Simulation summary

formula & space group & case & theory & remark & result & lab value \\
\hline
TiSi & Cmmm & -1% biaxial strain in the (001) plane & PBE & - & first-shell Ti bond distance (max.) 2.826 angstrom; lattice strain Δd/d$_0$ of the (001) planes 0.813 % & - \\
ordered In$_{0.5}$Ga$_{0.5}$As$_{0.75}$P$_{0.25}$ & P3m1 & +2% biaxial strain in the (10-10) plane & HSE06 & doubtful: the step to a band edge, which was taken from another method's bands, may not hold here & calculated minimum vertical band gap 0.486 eV & - \\
B$_4$CdLi$_8$O$_{12}$Sr & P2/m & - & PBEsol & doubtful & harmonic average of the effective mass of holes over crystal directions 5.742 m0 & - \\
O$_2$Si & Fd-3m & at 4.5 GPa & HSE06 & - & calculated minimum vertical band gap 7.207 eV & O2Si (P42/mnm) at ambient pressure: optical gap = 8.75 eV (single crystal, 290 K, optical absorption threshold) \\
lutetium scandium aluminum oxide (LuScAl$_2$O$_6$) & P2$_1$/c & - & MACE-MPA-0 (machine-learned potential) & - & bulk elastic modulus 146 GPa & - \\
ordered GeTe$_{0.25}$Se$_{0.75}$ & R3m & - & PBEsol & - & cell volume per atom 23 Å^3/atom & - \\
intermetallic Cu$_7$Al & P2/m & - & PBEsol & doubtful: it includes the strain energy of another functional's geometry & E$_f$ -0.1 eV atom⁻¹ & - \\
TaAs & I41md & -0.5% biaxial strain in the (001) plane & PBE & - & lowest optical phonon frequency at Γ (imaginary shown as negative) 119.9 1/cm & - \\
ordered Hf$_{0.5}$Ti$_{0.5}$TaNbC$_3$ & P3m1 & +2.4% uniaxial strain along [0001] & PBEsol & - & unit cell dimension a 3.130 angstrom; c lattice constant 15.76 angstrom; D$_{calc}$ 10.51 g/cm3; mean distance to the closest neighbouring atom 2.223 angstrom; shortest Nb–neighbor distance in the first coordination shell 2.232 angstrom; first-shell Nb bond distance (max.) 2.243 angstrom & - \\
ordered AgGa$_{1.5}$Al$_{1.5}$ & P-4m2 & - & WC & - & calculated energy gap 0.0 eV & - \\
Mg3ZnS4 & R-3m & at 6 GPa & PBEsol & - & CBM effective mass 0.33 m0 & - \\
Bi$_2$O$_2$Se & I4/mmm & +4.5% shear strain between [100] and [001] & PBE & - & calculated energy gap 0.4 eV & - \\
Al$_3$BIn$_2$N$_6$ & Cm & - & SevenNet-0 (machine-learned potential) & - & E$_f$ -0.7 eV atom⁻¹ & - \\
sodium lithium fluoride (Na$_2$LiF$_3$) & P-3m1 & - & GW (G0W0 from PBE) & - & calculated energy gap 10.8 eV & - \\
ordered W$_{0.5}$Mo$_{0.5}$S$_{0.5}$Te$_{1.5}$ & P3m1 & -2.4% uniaxial strain along [1-100] & rVV10 & doubtful: the gap is so narrow that the bands may be inverted & CBM effective mass 0.87 m0 & - \\
ordered Mg$_{0.25}$Cd$_{0.375}$Zn$_{0.375}$O & P3m1 & -1.2% uniaxial strain along [0001] & PBEsol & - & ⟨ε$_⊥$⟩ 0.483 % & - \\
In$_6$N$_5$P & P3m1 & - & PET-OMAD-S (machine-learned potential) & - & E$_f$ 0.0 eV atom⁻¹ & - \\
intermetallic Li$_2$MgBi & P4/mmm & - & PBE & - & DOS near E$_F$ (about ±0.2 eV) 0.253 states/eV per atom; average electron speed at the Fermi level 8.260 10⁵ m/s; Hill shear modulus 24.26 GPa; Young's modulus (Voigt–Reuss–Hill average) 57.66 GPa; single-crystal elastic constant C11 72.86 GPa; single-crystal elastic constant C12 15.38 GPa & - \\
rutile WO2 & P42/mnm & - & PBEsol & doubtful & DOS near E$_F$ (about ±0.4 eV) 0.266 states/eV per atom & - \\
rocksalt OV & - & +1.5% biaxial strain in the (110) plane & PBEsol & - & calculated energy gap 0.0 eV & - \\
nickel oxide (NiO) & Fm-3m & +1.6% biaxial strain in the (110) plane & r2SCAN & not the ground state & net spin moment 1.0 Bohr magnetons per atom & - \\
ordered AlSe$_{0.875}$S$_{0.125}$ & Pm & - & PET-OMAD-S+D3(BJ) (machine-learned potential) & without LO-TO splitting & highest optical phonon frequency at Γ 464 1/cm & - \\
vanadium nitride (VN) & P4/nmm & - & PET-MAD-S 1.6 (machine-learned potential) & - & cell volume per atom 9 Å^3/atom & VN (Fm-3m): volume = 8.79 Å³/atom (diffraction) \\
hafnium zirconium niobium nitride (Hf$_2$Zr$_2$NbN$_5$) & R-3m & - & PBEsol & - & DOS near E$_F$ (about ±0.2 eV) 0.310 states/eV per atom & - \\